Task: estimate the DFT-PBEsol result for Ni substituting for Cu in La4CuZn in P4/mmm (1 in 4).
Answer: D(E) averaged from about 0.4 eV below to about 0.4 eV above EF 1.232 states/eV per atom

Q: What does rSCAN give for BaMgPb in P4/nmm?
A: The D(E) averaged from about 0.4 eV below to about 0.4 eV above EF is 0.187 states/eV per atom.

Task: estimate the AM05 result for the neutral point defect Sn_Mg (next to 12 Mg) in hexagonal Mg14 Sn1 Y1 in P-6m2, hexagonal (32-atom cell).
Answer: D(E) averaged from about 0.4 eV below to about 0.4 eV above EF 0.526 states/eV per atom

Task: estimate the WC result for Pd substituting for Ir in Y3Ir2RhZn3 in P-62m (25% Pd).
Answer: D(E) averaged from about 0.4 eV below to about 0.4 eV above EF 0.539 states/eV per atom

Task: estimate the DFT-PBEsol result for Ta substituting for Zr in L12 ZrAl3 in Pm-3m (1 in 8).
Answer: D(E) averaged from about 0.4 eV below to about 0.4 eV above EF 0.451 states/eV per atom

Q: What does optB88-vdW give for Sn substituting for Ir in L10 VIr in P4/mmm (1 in 16)?
A: The D(E) averaged from about 0.4 eV below to about 0.4 eV above EF is 0.960 states/eV per atom.

Task: estimate the DFT-HSE06 result for the point defect Ag_Cu (6-fold site) in rhombohedral Cu4 Ga1 P10 in R3m, rhombohedral (1 in 8).
Answer: D(E) averaged from about 0.4 eV below to about 0.4 eV above EF 0.292 states/eV per atom

Q: What does DFT (LDA) give for the point defect Sn_In (site 2 of 2) in rhombohedral Ba1 In2 Ir1 in R3m, rhombohedral (1 in 16)?
A: The D(E) averaged from about 0.4 eV below to about 0.4 eV above EF is 0.549 states/eV per atom.

Task: estimate the DFT-r2SCAN result for the point defect N_C (next to 6 Zr) in trigonal Al2 C2 Hf1 Zr3 in P3m1, trigonal (1 in 8).
Answer: D(E) averaged from about 0.4 eV below to about 0.4 eV above EF 0.321 states/eV per atom

Q: What does HISS give for the neutral point defect Zr_Pt in hexagonal Ga3 Pt1 Zr2 in P6₃/mmc, hexagonal (36-atom cell)?
A: The D(E) averaged from about 0.4 eV below to about 0.4 eV above EF is 0.544 states/eV per atom.

Q: What does DFT-HSE06 give for the point defect Cd_Ti in cubic TiC (1 in 16)?
A: The D(E) averaged from about 0.4 eV below to about 0.4 eV above EF is 0.160 states/eV per atom.

Q: What does DFT-HSE06 give for the point defect Nb_Zr (next to 1 Al, 12 Ni and 3 Zr) in monoclinic Al1 Ni8 Zr3 in Cm, monoclinic (1 in 9)?
A: The D(E) averaged from about 0.4 eV below to about 0.4 eV above EF is 0.525 states/eV per atom.

Q: What does HSEsol give for the (001) surface of AuSn in Pnma (11.1 Å film)?
A: The D(E) averaged from about 0.4 eV below to about 0.4 eV above EF is 0.410 states/eV per atom.

Q: What does TASK give for orthorhombic Se1 Te1 in P2₁2₁2₁, orthorhombic (remark: doubtful)?
A: The D(E) averaged from about 0.4 eV below to about 0.4 eV above EF is 0.346 states/eV per atom.

Task: estimate the DFT-r2SCAN result for the point defect P_N in cubic C3 N1 Ti4 in Pm-3m, cubic (1 in 4).
Answer: D(E) averaged from about 0.4 eV below to about 0.4 eV above EF 0.245 states/eV per atom

Q: What does DFT-PBEsol give for the neutral point defect Hf_Sc in tetragonal Hf1 Pt6 Sc1 in P4/mmm, tetragonal (32-atom cell)?
A: The D(E) averaged from about 0.4 eV below to about 0.4 eV above EF is 0.393 states/eV per atom.

Q: What does DFT-PBEsol give for orthorhombic Ge1 Nb2 Si1 W1 in Pmc2₁, orthorhombic?
A: The D(E) averaged from about 0.4 eV below to about 0.4 eV above EF is 0.600 states/eV per atom, the G_VRH is 117.7 GPa, the E_Hill is 299.1 GPa, the ω_max(Γ) of the simulation cell is 422.6 cm-1, the excess enthalpy over a mechanical mixture of P4/mbm Nb₂WSi₂ and P4/mbm Nb₂WGe₂ is 0.447 meV/atom and the Voigt-Reuss-Hill Poisson ratio ν_VRH is 0.270.

Q: What does DFT-PBEsol give for a neutral La vacancy (site 3 of 3) in Ca3La5Se8 in R-3m (32-atom cell)?
A: The D(E) averaged from about 0.4 eV below to about 0.4 eV above EF is 0.389 states/eV per atom.

Task: estimate the rMS-RPBEl result for tetragonal Au3 Ga1 Mg4 in P4/mmm, tetragonal.
Answer: D(E) averaged from about 0.4 eV below to about 0.4 eV above EF 0.301 states/eV per atom

Task: estimate the DFT-r2SCAN result for monoclinic Au1 Fe8 in C2/m, monoclinic.
Answer: D(E) averaged from about 0.4 eV below to about 0.4 eV above EF 0.572 states/eV per atom, near-EF spin polarization -54.11 % and maximum local spin moment 2.764 μB

Q: What does WC give for the neutral point defect Vac_In in orthorhombic In1 Sn4 Sr1 in Immm, orthorhombic (24-atom cell)?
A: The D(E) averaged from about 0.4 eV below to about 0.4 eV above EF is 0.431 states/eV per atom.

Q: What does DFT-PBEsol give for cubic Co4 N1 in Pm-3m, cubic?
A: The D(E) averaged from about 0.4 eV below to about 0.4 eV above EF is 1.208 states/eV per atom, the near-EF spin polarization is -70.56 % and the maximum local spin moment is 1.926 μB.
Experimentally, Co4 N1 (Pm-3m) has an ordered moment of 1.75 μB (film, for Co, 17 K, polarised neutron reflectivity at 0.5 T).

Q: What does DFT-HSE06 give for Au substituting for Ir in IrCoCu2Al6 in P3m1 (1 in 4)?
A: The D(E) averaged from about 0.4 eV below to about 0.4 eV above EF is 0.187 states/eV per atom.

Task: estimate the DFT-PBEsol result for the neutral point defect Vac_In in monoclinic In1 Pt5 in C2/m, monoclinic (36-atom cell).
Answer: D(E) averaged from about 0.4 eV below to about 0.4 eV above EF 1.003 states/eV per atom

Q: What does DFT-r2SCAN give for the neutral point defect B_Rh in tetragonal B2 La1 N1 Rh2 in I4/mmm, tetragonal (30-atom cell)?
A: The D(E) averaged from about 0.4 eV below to about 0.4 eV above EF is 0.238 states/eV per atom.

Q: What does DFT-r2SCAN give for rhombohedral C3 N1 Ti3 V1 in R3m, rhombohedral?
A: The D(E) averaged from about 0.4 eV below to about 0.4 eV above EF is 0.324 states/eV per atom.

Task: estimate the revTPSS result for the point defect Si_Ga in trigonal Co2 Ga2 Sn1 in P-3m1, trigonal (25% Si).
Answer: D(E) averaged from about 0.4 eV below to about 0.4 eV above EF 0.589 states/eV per atom

Task: estimate the DFT-PBEsol result for orthorhombic Bi3 Ni1 in Pnma, orthorhombic.
Answer: D(E) averaged from about 0.4 eV below to about 0.4 eV above EF 0.519 states/eV per atom

Task: estimate the DFT-HSE06 result for the point defect In_Cr (site 1 of 2) in orthorhombic C2 Cr3 in Cmcm, orthorhombic (1 in 18).
Answer: D(E) averaged from about 0.4 eV below to about 0.4 eV above EF 0.423 states/eV per atom

Task: estimate the DFT-HSE06 result for triclinic Mg11 Ni1 Sr1 in P-1, triclinic.
Answer: D(E) averaged from about 0.4 eV below to about 0.4 eV above EF 0.428 states/eV per atom

Task: estimate the DFT-PBEsol result for the point defect Gd_Sr in orthorhombic Cu1 O3 Sr2 in Immm, orthorhombic (1 in 10).
Answer: D(E) averaged from about 0.4 eV below to about 0.4 eV above EF 0.172 states/eV per atom, near-EF spin polarization -1.42 %, net μ_spin per cell 7.002 μB and maximum local spin moment 6.857 μB

Task: estimate the DFT-PBEsol result for the neutral point defect Cᵢ in tetragonal Ta1 V2 W3 in P4/mmm, tetragonal (24-atom cell).
Answer: D(E) averaged from about 0.4 eV below to about 0.4 eV above EF 0.657 states/eV per atom